According to hybrid DFT (HSE06), CaNiAgGe (space group P4/nmm) has a calculated Eg of 0.00 eV. At the DFT (r2SCAN) level, a neutral Cr-site vacancy in WCr2BiO8 (space group Cmmm) (pure-element reservoirs, 24-atom supercell) (remark: doubtful: it includes the strain energy of another functional's geometry) shows a formation energy E_f of 7.46 eV. According to hybrid DFT (HSE06), the (110) face of Mg3AuZn2 (space group P4/mmm) (t_film = 9.3 Å) has a calculated Eg of 0.00 eV. At the BEEF-vdW level, the (110) face of Ir2CoZn (space group P4mm) (t_film = 7.6 Å) shows an electron work function of 5.21 eV. At the DFT (PBEsol) level, HfTiMoPd (space group P4mm) (remark: without LO-TO splitting) shows a maximum zone-center phonon frequency (no LO-TO splitting) of 279 1/cm. At the DFT (PBEsol) level, ScMnGe (space group P4/nmm) shows an enthalpy of formation of -0.60 eV atom⁻¹. At the HSE03 level, CuAs3O8 (space group C2/m) (remark: doubtful: it relaxed to a cell whose proportions differ from the given one's by over 8%) shows a calculated maximum bandgap in the neighbourhood of the Fermi energy of 1.313 eV and a calculated E_gap (HOMO-LUMO) of 1.313 eV. According to PET-OMAD-S (machine-learned potential), the (11-20) face of IrB3 (space group P-6m2) (t_film = 8.7 Å) has a surface energy γ of 2.24 J/m^2. At the optB86b-vdW level, a neutral Hg self-interstitial in MgCd6HgTe8 (space group P1) (pure-element reservoirs, 32-atom supercell) (remark: doubtful: it includes the strain energy of another functional's geometry) shows a formation energy E_f of 1.10 eV. At the r²SCAN+SOC level, Sr2Ti2As2OF2 (space group I4/mmm) shows a volume per atom of 17.7 Å^3/atom. At the DD-PBE0 level, a neutral Ca-site vacancy in CaAl2S2Se2 (space group Cccm) (56-atom supercell) (remark: doubtful) shows a total magnetic moment per cell of 2 μ_B. According to PET-MAD-S 1.6 (machine-learned potential), Zr2TaSiC4 (space group P3m1) has a lowest zone-centre optic mode frequency (negative when imaginary) of 70.40 1/cm. According to PET-OMAD-S (machine-learned potential), CaAg2 (space group C2/c) has a volume per atom of 22.3 Å^3/atom. As measured, CaAg2 (Imma) has a volume of 23.05 Å³/atom (diffraction). At the DFT (PBEsol) level, an As-on-N substitution (next to 3 Sc and 3 Zr) in Sc3Zr5N8 (space group R-3m) (sublattice concentration 1/16) shows an energy of substitution of 4.56 eV. According to HSE12s, a neutral Au vacancy in Mg3Au2Zn (space group P4/mmm) (24-atom cell) has a DOS near EF (about ±0.4 eV) of 0.256 states/eV per atom. According to DFT (PBEsol), Zr8CrFe2Pt (space group C222) has a mean interatomic distance between chromium and its 10 nearest neighbouring atoms of 2.726 Å.